{"compound": "silver zinc fluoride (Ag3Zn2F7)", "space_group": "#139", "method": "r2SCAN", "CBM effective mass [m₀]": 0.43}
{"compound": "Ta2B (ditantalum boride)", "space_group": "#140", "system": "(001) plane strained biaxially by +4.5%", "method": "r2SCAN", "εzz (z normal to the (001) plane) [%]": -2.655}
{"compound": "magnesium hafnium boride (MgHf2B6)", "space_group": "#191", "method": "PET-OMat-S (machine-learned potential)", "GH [GPa]": 203.4, "Hill Young's modulus EH [GPa]": 463.5, "C11 [GPa]": 530.0, "C12 [GPa]": 71.88, "C13 [GPa]": 80.18, "C33 [GPa]": 413.1}
{"compound": "magnesium molybdenum nitride (MgMoN2)", "space_group": "#156", "system": "P3m1 chemical order, 25% hetero-pairs", "method": "PBEsol", "density of states within about 0.4 eV of the Fermi energy [states/eV per atom]": 0.295, "ΔE vs. P63/mmc order [meV per atom]": 389.0}
{"compound": "cubic zirconium dioxide", "method": "SevenNet-0 (machine-learned potential)", "V/N [Å³ per atom]": 11.4, "experimental value": "volume 10.99 Å³/atom (diffraction)"}
{"compound": "Fe2Ni9Sn intermetallic", "space_group": "#123", "method": "HSE06", "computed bandgap [eV]": 0.00}
{"compound": "magnesium vanadium oxide (Mg2V3O8)", "space_group": "#12", "system": "+3% (001) biaxial strain, out-of-plane dimension fixed", "method": "HSE06", "maximum atom-resolved spin moment [μ_B]": 0.997, "strain-induced change in total energy [meV per atom]": 17.82, "direction-averaged in-plane stress σip (positive for tension) [GPa]": 8.954}
{"compound": "Pu4BiN3", "space_group": "Pm-3m", "method": "PBEsol", "net spin moment [μB per atom]": 2.49}
{"compound": "Hf4ZrS6Se4", "space_group": "#156", "system": "0.5 GPa", "method": "r2SCAN+D3(BJ)", "remark": "doubtful: the result may have an error that comes from the set-up or the analysis", "CBM effective mass [m₀]": 0.64}
{"compound": "silver zinc gallium sulfide (Ag2ZnGa2S5)", "space_group": "#8", "system": "(001) plane strained biaxially by -1.5%", "method": "WC", "CBM effective mass [m₀]": 0.15}
{"compound": "Ta2CrMn", "space_group": "Fm-3m", "method": "PBEsol", "C44 [GPa]": 75.61, "νH": 0.322, "polycrystalline longitudinal sound velocity [km s⁻¹]": 5.258, "transverse acoustic velocity vT in polycrystalline form [km s⁻¹]": 2.695, "Debye temperature from elastic constants [K]": 372.0}
{"compound": "iridium rhodium silicide (IrRhSi2)", "space_group": "#11", "system": "+1% (010) biaxial strain, out-of-plane dimension fixed", "method": "OFR2", "remark": "doubtful: the average over energy may be far from the value at the Fermi level itself, and can even change the other way", "density of states within about 0.2 eV of the Fermi energy [states/eV per atom]": 0.350}